First-principles data

compound, symmetry, case, method, remark, result, experimental value
InGa4AlSb6, P3m1, -, r2SCAN+rVV10, -, calculated E_LUMO − E_HOMO 0.155 eV, -
Al5In3Ga4As12, P1, -, HSEsol, doubtful: it includes the strain energy of another functional's geometry, mixing energy relative to In2GaAs3 and Al2GaAs3 in the Cm structure 2.128 meV atom⁻¹, -
AgCuSn, I4/mmm, "(001) surface, 19.9 Å thin film", PET-OMAD-S (machine-learned potential), -, γ_surf 0.73 J/m², -
CaMg4Y, F-43m, "Cd substituting for Mg, 1 in 16", r²SCAN, -, DOS near E_F (about ±0.4 eV) 0.691 states/eV per atom, -
ZrTaSe4, -, sheet, r²SCAN, -, E_vac − E_F 4.96 eV, -
Zn2SiGeN4, Pc, -, MACE-MPA-0 (machine-learned potential), -, transverse acoustic velocity v_T in polycrystalline form 4.362 km/s; Θ_D (elastic) 644.8 K, -
hexagonal La2O2S, P-3m1, "(10-11) surface, 12.4 Å thin film", PBEsol+D3(BJ), -, electron affinity χ 2.03 eV, -
wurtzite InAs, P63mc, -, HSE, -, calculated maximum gap around the Fermi energy 0.554 eV; calculated E_LUMO − E_HOMO 0.554 eV, "InAs (wurtzite, P63mc): band gap = 0.44 eV (nanostructure, 300 K, polarized photocurrent spectroscopy)"
L10 NiCu, -, "(110) surface, 3.5 Å thin film", GGA-PBEsol, -, magnetization M 0.28 μ_B/atom, -
PtPdGeSi, Pmn21, "neutral Pd vacancy defect (Vac_Pd), calculated in a cell of 32 atoms", GGA-PBEsol, -, average nearest-neighbor outward relaxation at the defect site -0.092 Å; maximum atomic displacement in the host lattice 0.227 Å, -
Hf2Ge, I4/mcm, "neutral Ge vacancy defect (Vac_Ge), calculated in a cell of 24 atoms", GGA-PBEsol, -, average nearest-neighbor outward relaxation at the defect site -0.022 Å; maximum atomic displacement in the host lattice 0.049 Å, -
CsAuSe, Cmcm, "neutral Se vacancy, 24-atom cell", HSE06@PBE, -, calculated maximum gap around the Fermi energy 2.790 eV; calculated E_LUMO − E_HOMO 2.790 eV, -
ordered Sn0.25Si0.75C, P3m1, -, LDA, -, calculated min. direct gap 2.574 eV, -
SnGeSeTe, R3m, -, GGA-PBEsol, -, E_f -0.26 eV/atom, -
Si7C, P-43m, "neutral Si vacancy defect (Vac_Si) (next to 4 Si), supercell size: 32 atoms, chemical potential limit: Si-rich", PET-OMat-S (machine-learned potential), -, energy of formation 2.04 eV, -
MoSeTe, P63mc, "sheet, 1L nanosheet", r2SCAN+rVV10, -, E_f -0.42 eV/atom, -
WSSe, P-3m1, "sheet, layer count 2", PBE+D3(BJ), -, avg. NN distance r_NN 2.455 Å; distance between the outermost atomic planes 9.582 Å; average layer spacing d_avg 6.376 Å, -
ordered Sn0.5Si0.5O2, C2221, -, SevenNet-0 (machine-learned potential), -, lowest ω_opt(Γ) (< 0 if imaginary) 48.61 cm⁻¹, -
ordered Si0.5Ge2.5C2, Cm, -, GGA-PBE, -, E_f 0.77 eV/atom, -
ordered MoSe1.25S0.75, Cm, "neutral Se vacancy defect (Vac_Se) (site 5 of 5), 24 atoms per supercell, pure elements as reference", PBE+D3(BJ), -, energy of formation 3.06 eV, -
dhcp Pd, P63/mmc, "(0001) surface, 15.8 Å thin film", GGA-PBE, -, calculated band gap 0.00 eV, "bulk Pd (phase not stated): band gap = 0 eV (a metal, no gap)"
AgSnSe2, R-3m, "Sb on the Sn site (Sb_Sn), 1 in every 7 substituted", rSCAN, -, DOS near E_F (about ±0.4 eV) 0.258 states/eV per atom, -
LiAlSi, P4/nmm, "(001) surface, 13.2 Å thin film", r2SCAN+D3(BJ), -, DOS near E_F (about ±0.2 eV) 0.104 states/eV per atom, -
Na4HgP2, R-3m, "Ge on the P site (Ge_P), 1 in every 8 substituted", r²SCAN, -, total spin magnetic moment of the cell 1 μ_B; maximum local spin moment 0.191 μ_B, -